We ran r2SCAN on the trigonal Ta$_{2}$NbC$_{3}$(10$\bar{1}$0) surface (P$\bar{3}$m1) (d$_{slab}$ = 5.4 Å) and found that its density of states within about 0.2 eV of the Fermi level is 0.343 states/eV per atom.
We ran optB88-vdW on the orthorhombic TiMoAl$_{2}$(010) surface (Imm2) (d$_{slab}$ = 6.3 Å) (remark: doubtful: the average over energy may be far from the value at the Fermi level itself, and can even change the other way) and found that its density of states within about 0.2 eV of the Fermi level is 0.767 states/eV per atom.
We ran r2SCAN on the tetragonal VNi$_{2}$Al(110) surface (P4/mmm) (d$_{slab}$ = 7.5 Å) (remark: doubtful: the cells may be in different spin or electronic states, so their differences needn't come from the stated change) and found that its density of states within about 0.2 eV of the Fermi level is 0.762 states/eV per atom.
We ran PBEsol on the tetragonal MnCo$_{3}$(100) surface (I4/mmm) (d$_{slab}$ = 5.2 Å) and found that its density of states within about 0.2 eV of the Fermi level is 1.705 states/eV per atom, its spin polarisation near the Fermi level is -40.26 % and its largest spin moment on one atom is 3.469 μB.
When the monoclinic NiAu$_{2}$(001) surface (C2/m) (d$_{slab}$ = 20.1 Å) is calculated with HSE06, the density of states within about 0.2 eV of the Fermi level is 0.262 states/eV per atom, the spin polarisation near the Fermi level is -4.29 % and the largest spin moment on one atom is 1.004 μB.
We ran HSE06 on a (001) slab of GeO$_{2}$ (germania) (roughly 10 Å in thickness, outermost O sites occupied by Se) and found that its density of states within about 0.2 eV of the Fermi level is 0.059 states/eV per atom.
When the (010) surface of Mg2Pt3Al (Cmmm) (18.5 Å film) is calculated with PBEsol, the density of states within about 0.2 eV of the Fermi level is 0.326 states/eV per atom.
When tetragonal Ta$_{2}$MoMn (P4/mmm) is calculated with HSE06, the density of states within about 0.2 eV of the Fermi level is 0.623 states/eV per atom and the mean Fermi velocity is 4.988 10⁵ m/s.
When the cubic TaMoNiAl(110) surface (F$\bar{4}$3m) (d$_{slab}$ = 10.8 Å) is calculated with vdW-DF3-opt2, the density of states within about 0.2 eV of the Fermi level is 0.816 states/eV per atom.
We ran PBEsol on the monoclinic WTaAs$_{3}$(100) surface (C2/m) (d$_{slab}$ = 5.5 Å) and found that its density of states within about 0.2 eV of the Fermi level is 0.571 states/eV per atom.
We ran MS1 on the tetragonal TaPd(100) surface (P4/nmm) (d$_{slab}$ = 8.2 Å) and found that its density of states within about 0.2 eV of the Fermi level is 1.075 states/eV per atom.
When cubic Co (cobalt) (Fm$\bar{3}$m) is calculated with PBEsol+SOC, the density of states within about 0.2 eV of the Fermi level is 1.143 states/eV per atom, the largest spin moment on one atom is 1.619 μB and the largest orbital moment on one atom, in size is 0.068 μB. As measured, Co (cubic close-packed (fcc), nanocrystalline, Fm-3m) has an ordered moment of 1.8 μB (film, 21.6 nm, for Co, 300 K, SQUID magnetometry).